Computed values

GGA-PBEsol predicts that wurtzite InP has an arithmetic mean of the Voigt and Reuss shear moduli of 31.93 GPa, a polycrystalline Young's modulus (Hill) of 82.61 GPa, a C11 of 113.0 GPa, a C12 of 49.08 GPa and a C13 of 36.52 GPa. When InP (zincblende, F-43m) is measured, the shear modulus is 36.5 GPa (isotropic polycrystal average) and the Young's modulus is 92 GPa (single crystal, 300 K, any direction within (111) plane, derived from measured elastic constants, ultrasound velocity). PBE+D3(BJ) predicts that trigonal MoWS2Se2 in #156 has an E_form of -0.8 eV atom⁻¹. PBE0@PBE gives monoclinic Y4AsO4Cl in #12 a theoretical direct gap E_g,dir of 1.848 eV. DFT-LDA gives orthorhombic ZnMnCdSe3 in #44 (remark: not the ground state; doubtful: the gap is so narrow that the bands may be inverted) a reciprocal of the direction-averaged inverse hole effective mass of 0.153 m_0. PBE+D3(BJ) gives trigonal PbVSSe3 in #156 (cell parameters taken from VSnSSe3) a density of states within about 0.2 eV of the Fermi energy of 0.569 states/eV per atom, a spin polarisation of the electronic states near the Fermi level of 43.59 % and a largest atomic spin magnetic moment of 1.194 μB. GGA-PBEsol predicts that tetragonal Ti2La3N3O4 in #119 (at 8 GPa) has a CBM effective mass of 0.40 m_0. r²SCAN predicts that wurtzite ZnTe in #186 has a theoretical energy band gap of 1.9 eV. When ZnTe (P63mc) is measured, the band gap is 2.3 eV (nanostructure, micro-photoluminescence of single nanowires at room temperature). GGA-PBE predicts that V2O5 in Pbam has a volumetric mass density of 2.946 g/cc, a mean NN distance of 1.703 Å, a unit-cell edge length a of 5.282 Å, a lattice parameter b of 11.87 Å, a c of 3.270 Å and a ⟨d⟩ from the V site to its 5 NNs of 1.847 Å. Experiment gives V2O5 (Pmmn) a density of 3370 kg/m³ (298 K). GGA-PBEsol gives trigonal PtCoRuSi6 in #156 (+1.5% shear, axes [1-100] and [0001]) a theoretical energy band gap of 0.0 eV. GGA-PBE gives monoclinic Ni2Co2GeSi3 in #6 a V/N of 12 Å^3/atom. r²SCAN gives rocksalt SrSe in #225 an E_form of -2.4 eV atom⁻¹. Experimentally, it has a formation enthalpy of -385.8 kJ/mol (298 K). r2SCAN+rVV10 gives cubic Sb in #221 (at 0.5 GPa) a density of states at the Fermi level of 0.442 states/eV per atom and a mean magnitude of the group velocity on the Fermi surface of 16.80 10⁵ m/s.